Computed values

[PET-OMat-S (machine-learned potential)] orthorhombic AlFe5Ni6 [Immm, #71]: bulk modulus = 159 GPa
[PBEsol] YSc2Ge4 [Immm]: volume = 19.4 Å3/atom
[vdW-DF3-opt1] tetragonal Au2CuPd5 [I4/mmm, #139]: average DOS within approximately ±0.2 eV of the Fermi level = 1.004 states/eV per atom
[LAK] MgPd5Sn [P4/mmm]: volume = 18.2 Å3/atom
[PBEsol] tetragonal Ga4Ir8LiMgZn2 [I4/mmm, #139]: average DOS within approximately ±0.4 eV of the Fermi level = 0.475 states/eV per atom
[MACE-MPA-0 (machine-learned potential)] Hf4Se10Zr, nanosheet, +0.75% equibiaxial in-plane strain: strain-induced change in total energy = 1.092 meV atom⁻¹, mean normal membrane stress (tension positive) = 0.549 N/m
[PBEsol] tetragonal MgPt2Zr3 [P4/mmm, #123]: volume = 18.9 Å3/atom
[r2SCAN] AuCu2GaS4 [I-42m], -1% biaxial strain in the (001) plane: average DOS within approximately ±0.2 eV of the Fermi level = 0.644 states/eV per atom, strain-induced change in total energy = 0.691 meV atom⁻¹, avg. in-plane stress (+ = tension) = -0.653 GPa
[PET-OMat-S (machine-learned potential)] HfZr2PdNi3Sb4 [Pm], +0.8% biaxial strain in the (001) plane: volume = 19.7 Å3/atom
[EAM (force field)] tetragonal CoPt7 [I4/mmm, #139]: lowest optical-branch frequency at the BZ center (negative for an imaginary mode) = 76.53 cm^-1
[PBEsol] cubic CsNa2P [Fm-3m, #225]: calculated smallest valence-to-conduction band gap at the same k-point = 0.954 eV
[r2SCAN0+SOC] NaLi3ZrSe2S2 [Cmm2]: lowest photon energy hν with α ≥ 10 μm⁻¹ = 5.226 eV, 589 nm reflectivity = 10.42 %, index of refraction n for 589 nm light = 1.953, 589 nm extinction coefficient = 0.000, index of refraction n for 193 nm light = 2.395, 193 nm extinction coefficient = 1.292
[r2SCAN+SOC] orthorhombic Al3CoHfNi2Zr2 [Amm2, #38]: average DOS within approximately ±0.2 eV of the Fermi level = 0.622 states/eV per atom
[PBEsol] rhombohedral Ca2Rh3Zn [R-3m, #166]: average DOS within approximately ±0.2 eV of the Fermi level = 0.898 states/eV per atom
[PBEsol] tetragonal Ag2AuMg3 [P4/mmm, #123] (remark: without LO-TO splitting): ω_max(Γ) = 270 cm^-1
[SevenNet-l3i5 (machine-learned potential)] tetragonal Ag3HfRhTi [P4mm, #99]: second-order elastic constant C44 = 52.63 GPa, Poisson's ratio (Voigt–Reuss–Hill average) = 0.407
[MGGAC] rhombohedral Bi2Sb6Sn3 [R3m, #160]: average DOS within approximately ±0.4 eV of the Fermi level = 0.324 states/eV per atom
[r2SCAN] rhombohedral NiO3Pt [R-3, #148] (remark: doubtful): directionally averaged hole effective mass (harmonic mean) = 3.099 m₀
[TM] Cs2IrF6 [Fm-3m], +3% biaxial strain in the (111) plane: average DOS within approximately ±0.2 eV of the Fermi level = 0.842 states/eV per atom, electron spin polarization in an energy window around EF = -98.37 %, max. atomic spin moment ms = 0.715 Bohr magnetons
[r2SCAN+rVV10] trigonal As3B5Ga3N5 [P3m1, #156]: volume = 11.7 Å3/atom
[PET-OMat-S (machine-learned potential)] AgCu4NiIn2 [Pm]: G_Hill = 29.04 GPa, isotropic Young's modulus in the Voigt–Reuss–Hill (VRH) scheme = 80.04 GPa, Poisson's ratio (Voigt–Reuss–Hill average) = 0.378, isotropic aggregate VP = 4.034 km s⁻¹, shear sound speed (polycrystalline) = 1.784 km s⁻¹, Debye temperature from elastic constants = 244.2 K
[HISS] L12 Ni3Ge [Pm-3m]: average DOS within approximately ±0.2 eV of the Fermi level = 0.361 states/eV per atom, ⟨vF⟩ = 2.032 10⁵ m/s, G_Hill = 93.98 GPa, isotropic Young's modulus in the Voigt–Reuss–Hill (VRH) scheme = 247.2 GPa, second-order elastic constant C11 = 308.8 GPa, second-order elastic constant C12 = 179.5 GPa; vs measured: C11 263 GPa (L12), C12 143 GPa (single crystal)
[HSEsol] cubic Nb3Rh [Pm-3n, #223]: calculated Eg = 0.00 eV; vs measured: band gap 0 eV (A15, a metal, no gap)
[PBEsol] tetragonal AgBCuGaO4 [I-4, #82]: ΔEf = -1.39 eV atom⁻¹